- tetragonal Ni₆CoMn (#123), -1% [001] uniaxial strain: MACE-MPA-0 (machine-learned potential) energy relative to the unstrained cell 0.621 meV/atom, uniaxial stress, positive in tension -1.747 GPa
- trigonal Al₄Ga₂PAs₅ (#156): PET-OMat-S (machine-learned potential) energy of formation -0.45 eV per atom
- tetragonal In₁₇Ru₄Gd₂ (#121): PBE+U energy of formation -0.02 eV per atom
- tetragonal SnZnN₂ (#115): DFT (PBEsol) energy relative to the R3m order -106.9 meV/atom
- tetragonal RuTiSr₂O₆ (#123), at p = 10 GPa: DFT (PBE) largest spin moment on one atom 0.441 μB
- tetragonal SnAgIn₂ (#123): r2SCAN meta-GGA computed band gap 0.00 eV
- trigonal Al₂GaBN₄ (#156): GW (G₀W₀@PBE) computed smallest direct gap 4.711 eV
- tetragonal Ti₂PdGeSi₂ (#99), at p = 4 GPa: DFT (PBEsol) density of states within about 0.4 eV of the Fermi level 0.747 states/eV per atom
- MoC2 (P6222): DFT (PBE) density of states within about 0.2 eV of the Fermi level 0.354 states/eV per atom
- Ba4PbSn5O15 (P4/mmm): LAK mean electron mass 0.24 electron masses
- BaPbZr2O6 (Amm2), -1.2% biaxial strain in the (001) plane: DFT (PBEsol) volume 14.4 Å³ per atom
- InS, freestanding sheet, uniaxially strained in-plane by +1.5%, normal to a shortest lattice vector: r2SCAN meta-GGA electron affinity 4.59 eV
- Rh2O3(II)-type In₂O₃: MACE-MPA-0 (machine-learned potential) bulk modulus 156 GPa [measured: In2O3 (Ia-3): bulk modulus 184 GPa (powder, synchrotron XRD in diamond anvil cell at room temperature)]
- Y4FePb12 (Im-3m): DFT (PBE) net moment 0.15 μB per atom
- hexagonal TaMoS₂Se₂ (#187): PBE+D3(BJ) density of states within about 0.2 eV of the Fermi level 0.449 states/eV per atom
- beta-RuNb: DFT (PBEsol) (remark: doubtful: the cell is unstable against strain in DFT) elastic constant C11 154.6 GPa, elastic constant C12 303.9 GPa, elastic constant C44 75.69 GPa
- tetragonal VTiC₂ (#123), in the unit cell of TiNbC₂: PW91 density of states within about 0.2 eV of the Fermi level 0.521 states/eV per atom, mean Fermi velocity 3.690 10⁵ m/s
- rhombohedral MoW (#166), at p = 12 GPa: TPSS density of states within about 0.2 eV of the Fermi level 0.742 states/eV per atom, mean Fermi velocity 7.034 10⁵ m/s
- tetragonal SnTiPb₂O₆ (#123): SevenNet-l3i5 (machine-learned potential) volume 13.3 Å³ per atom
- SnBi4Te7 (P-3m1): rev-vdW-DF2 lattice constant a 4.438 Å, lattice constant c 24.14 Å, density 7.454 g/cm³, mean distance to the nearest neighbour 3.125 Å, shortest distance from Bi to its first shell of neighbours 3.087 Å, longest distance from Bi to its first shell of neighbours 3.281 Å [measured: a = 4.39 Å (trigonal)]
- trigonal Al₂GaAsSb₂ (#156): HSE06 hybrid DFT computed band gap 0.72 eV
- tetragonal TaK₂SbO₆ (#123): MACE-MPA-0 (machine-learned potential) volume 13.1 Å³ per atom
- monoclinic Bi₂AsPO₈ (#5), in the unit cell of Au₂AsPO₈: PBE0@PBE computed smallest direct gap 5.884 eV
- orthorhombic Mo₃WTa₂ (#38): r2SCAN meta-GGA longest distance from Ta to its first shell of neighbours 2.794 Å
- Ir2PtNiSi4 (Pm), -1% biaxial strain in the (100) plane: r2SCAN meta-GGA volume 13.8 Å³ per atom
- trigonal InScN₂ (#156): GW (G₀W₀@PBE) computed smallest direct gap 1.954 eV
- V2CO (P-6m2): DFT (PBE) density 5.907 g/cm³, mean distance to the nearest neighbour 2.091 Å, lattice constant a 2.770 Å, lattice constant c 5.496 Å, mean distance from the V site to its 6 nearest neighbours 2.109 Å
- Ge4SSe3 (P-1): r2SCAN+rVV10 computed band gap 1.08 eV [measured: GeS0.25Se0.75 (alloy, Pnma): band gap 1.27 eV (nanostructure, diffuse reflectance)]
- rhombohedral SnZn₂SiO₆ (#146): DFT (PBEsol) computed smallest direct gap 2.429 eV
- monoclinic Ni₈GeSi₇ (#8), -1.5% (001) biaxial strain, out-of-plane dimension fixed: DFT (PBEsol) density of states within about 0.4 eV of the Fermi level 0.265 states/eV per atom, mean in-plane stress, positive in tension -6.570 GPa
- triclinic Zn₂CdSnO₄ (#1): DFT (PBE) hole mass (harmonic mean over directions) 1.490 m_e
- cubic Laves phase Mo₂Zr: r2SCAN meta-GGA computed band gap 0.00 eV [measured: band gap 0 eV (Laves, a metal, no gap)]